| Crystal | Symmetry | Case | Theory | Result | observed |
|---|---|---|---|---|---|
| FeGa2O4 | Imma | - | r²SCAN+U | ΔEf -1.98 eV atom⁻¹ | - |
| difluorophosphoric anhydride | Pcca | - | HSE06+D3 | V/N 14.2 Å³ per atom | - |
| Fe3Al4 | I4/mmm | - | r²SCAN+DMFT at 600 K with a fixed double counting, paramagnetic | DMFT gap in the paramagnetic phase 0.0 eV; largest instantaneous local magnetic moment along one axis from DMFT 1.96 Bohr magnetons; long-time local moment from DMFT 1.11 Bohr magnetons | - |
| Ag3AsSe4 | Pmn2_1 | - | r2SCAN | ε_elec from r2SCAN 10.40 | - |
| wolframite-type MgWO4 | P2/c | - | r²SCAN+U | V/N 10.9 Å³ per atom | volume = 10.98 Å³/atom (diffraction) |
| YMgAu | P-62m | - | r2SCAN | V/N 22.6 Å³ per atom | - |
| AgCdVO4 | Cmcm | - | r2SCAN | calculated density 5.89 g/cm³; decomposition energy ΔEd (compound minus competing phases) -20 meV/atom; energy of cohesion 4.61 eV atom⁻¹ | - |
| NaBH4 | P42/nmc | - | r²SCAN+rVV10 | magnetization M 0.00 μB per atom | - |
| galena (PbS) | Fm-3m | (110) surface | r2SCAN | surface energy γ 0.30 J m⁻² | - |
| half-Heusler yttrium platinum antimonide | - | - | the RPA on a second structure type (on r²SCAN's orbitals) | ΔE_RPA (ZrBeSi-type phase − this phase) 147 meV/atom | - |
| MoTeSe | P-3m1 | (0001) surface | r²SCAN+rVV10 | IP 5.71 eV | - |
| NbFeB | P-62m | - | r2SCAN | shear modulus G 169 GPa; modulus of elasticity in tension 411 GPa | - |